First-principles data

At the r2SCAN level, cubic KSrNbTaO6 [F-43m, no. 216] shows an average volume per atom of 13.0 Å3/atom. At the PBE+D3(BJ) level, MgZn3S2Se2 [P3m1] (at 2 GPa) shows a calculated E_g of 1.89 eV. At the rigid-ion Morse (force field) level, tetragonal Sn2GeSiO8 [I-4, no. 82] ((100) in-plane biaxial strain of +1.5%) shows a strain energy of 1.504 meV atom⁻¹ and an average of the two in-plane principal stresses (tension taken as positive) of 2.319 GPa. When KLuS2 (R-3m) is measured, the highest zone-centre phonon is 287 cm⁻¹ (single crystal, 300 K, Raman). At the PBEsol level, rhombohedral KLuS2 [R-3m, no. 166] (remark: without LO-TO splitting) shows a highest phonon wavenumber at q = 0 (without LO–TO splitting) of 283 cm^-1. According to r2SCAN, orthorhombic LiBiWO6 [Imma, no. 74] has a directionally averaged hole effective mass (harmonic mean) of 4.101 mₑ. At the PBE level, rhombohedral MgZn4O5 [R3m, no. 160] ((0001) in-plane biaxial strain of -0.75%) shows an a-axis length of 3.243 Å, a lattice parameter c of 40.10 Å, a theoretical density of 4.990 g/cm3, an average nearest-neighbor distance of 1.990 Å, a shortest center-to-vertex distance in the O coordination polyhedron of 1.976 Å and a distance from O to its farthest first-shell neighbor of 2.000 Å. As measured, BaSnO3 (Pm-3m) has a density of 7.23 g/cm³ (cubic perovskite, calculated from measured lattice constant) and a = 4.101 Å (cubic perovskite, powder, X-ray diffraction). According to PBE, cubic BaSnO3 has a theoretical density of 6.939 g/cm3, an average nearest-neighbor distance of 2.260 Å, an a-axis length of 4.175 Å and a mean distance between the tin site and the 6 closest atoms of 2.087 Å. As measured, LaAlO3 (amorphous) has a band gap of 5.6 eV. At the PBE level, cubic LaAlO3 [Pm-3m] shows a calculated E_g of 3.35 eV. According to LDA, trigonal ScGaAlN3 [P3m1, no. 156] ([1-100], [11-20] shear strain component = +5.4%) has a m_e* of 0.44 mₑ. At the LDA level, tetragonal SiSn [I-4m2, no. 119] shows a formation energy per atom of 0.28 eV atom⁻¹. At the PBEsol level, rhombohedral LaYGa2O6 [R32, no. 155] (cell parameters taken from LaYAl2O6) shows a calculated minimum vertical band gap of 4.916 eV. At the r2SCAN level, KAlSTe [Pmm2] (on the lattice of KScSTe) shows a calculated E_g of 0.33 eV. According to PBEsol, rhombohedral BAlNP [R3m, no. 160] has a minimum optical phonon frequency ω_min at the Γ point (imaginary modes negative) of 194.3 cm^-1 and a one-third of the trace of the high-frequency dielectric tensor of 7.305. According to PBE, hexagonal LiPt2Sn [P63/mmc, no. 194] ((0001) in-plane biaxial strain of -0.75%) has an average volume per atom of 18.0 Å3/atom. Measurements on WP (Pnma) find a volume of 14.39 Å³/atom (diffraction). At the PBEsol level, WP [P-6m2] shows an average volume per atom of 14.3 Å3/atom. According to rev-vdW-DF2, ZrTi2Si2Ge [Cmmm] (+1.5% uniaxial strain along [100]) has an average volume per atom of 16.5 Å3/atom.